Calculated properties

HSE06 run on KYS2 in P63/mmc finished: theoretical E_g = 3.35 eV [lab value: KYS2 (R-3m): optical gap = 4.01 eV (at room temperature, from photoluminescence excitation spectra, on an Eu-doped single crystal)]
r²SCAN run on ordered Mg0.5Zn0.5S0.75Se0.25 in P3m1 finished: cell volume per atom = 22.0 Å^3/atom
PET-OMAD-S (machine-learned potential) run on Ti3Cu2 in I4/mmm finished: E_form = -0.10 eV atom⁻¹
r²SCAN+D3(BJ)-ATM run on Ga4N3As in P3m1, (10-10) biaxial strain, ε = +1.5% (remark: doubtful) finished: E_strained − E_unstrained = 4.532 meV per atom
PBEsol run on VMoIrCu in Pmmm finished: Voigt-Reuss-Hill Poisson ratio ν_VRH = 0.313, longitudinal wave speed c_L in a polycrystal = 5.750 km/s, S-wave velocity of the polycrystalline material = 2.998 km/s, Debye temperature derived from elastic moduli = 421.2 K
r²SCAN+D3(BJ)-ATM run on Cs2YLuS4 in P-3m1, on the lattice of Cs2LaLuS4 finished: min. optical phonon freq. at Γ (imag. as negative) = 36.21 cm^-1, average electronic part of the relative permittivity = 4.518, orientationally averaged refractive index in the long-wavelength limit = 2.126, double refraction (n_e − n_o) = -0.136
r²SCAN run on CoIrSi4 in R-3m finished: E_form = -0.45 eV atom⁻¹
HSE06 run on Ba4CuAu in P2/m finished: theoretical E_g = 0.00 eV
r²SCAN run on Au2CdPbS2Se2 in Fmm2 finished: ρ = 7.273 g cm⁻³, average nearest-neighbor distance = 2.521 Å, lattice parameter a = 8.449 Å, lattice constant b = 8.700 Å, c-axis length = 11.62 Å, average of the 4 shortest interatomic distances from the Au site = 2.538 Å
LDA run on Pb2CdI6 in P-31m, (0001) biaxial strain, ε = -2.25% finished: E_strained − E_unstrained = 4.601 meV per atom, ⟨σ_∥⟩ (tension positive) = -0.891 GPa
GFN1-xTB (tight binding) run on B3N2P in I-4m2 finished: min. optical phonon freq. at Γ (imag. as negative) = 328.4 cm^-1
HSE06 run on MgPdAgIn in F-43m finished: E_form = -0.53 eV atom⁻¹
PBEsol run on Zr3Pd4Bi3As in I222 finished: E_form = -0.57 eV atom⁻¹
r²SCAN run on Cs3F2I in P-3m1 finished: min. optical phonon freq. at Γ (imag. as negative) = 39.63 cm^-1
GW (G0W0@r²SCAN) run on cesium bismuth bromide in P-3m1, biaxially strained by +3% in the (0001) plane, cell otherwise fixed finished: theoretical minimum direct band gap = 4.334 eV [lab value: Cs3Bi2Br9 (P-3m1): band gap = 2.59 eV (undoped)]
HSE06 run on AlWCN in P3m1 finished: D(E) averaged from about 0.2 eV below to about 0.2 eV above E_F = 0.192 states/eV per atom, avg. Fermi velocity v_F = 5.055 10⁵ m/s
MVS run on HfZr2O6 in Cm (remark: doubtful) finished: hole eff. mass (directional harmonic avg.) = 2.017 m_0
LDA run on ZrSnSSe3 in Cm finished: cell volume per atom = 23.8 Å^3/atom
PET-OMat-S (machine-learned potential) run on Ru2IrNi2Al5 in P4mm finished: Hill shear modulus = 99.85 GPa, polycrystalline Young's modulus (Hill) = 253.8 GPa, elastic stiffness c11 = 285.0 GPa, elastic stiffness c12 = 134.2 GPa, elastic stiffness c13 = 129.7 GPa, elastic stiffness c33 = 305.1 GPa
HSE06 run on LaCuSb in P-6m2 (remark: without LO-TO splitting) finished: highest-frequency Γ mode without LO–TO splitting = 210 cm^-1
GLLB-SC run on Ca2SnTe3 in P-3m1 finished: theoretical E_g = 2.17 eV
vdW-DF-cx run on CaZnW2O8 in I-4 (remark: doubtful: the cell and its end members may not have kept one structure) finished: ΔE_mix vs. I41/a CaWO4 and I41/a ZnWO4 = 20.98 meV per atom
HSE06 run on CsGeSe3 in P-1, on the lattice of CsSnSe3 finished: theoretical minimum direct band gap = 1.998 eV
r²SCAN run on KTl2InBr4 in P2/m (remark: without LO-TO splitting) finished: highest-frequency Γ mode without LO–TO splitting = 118 cm^-1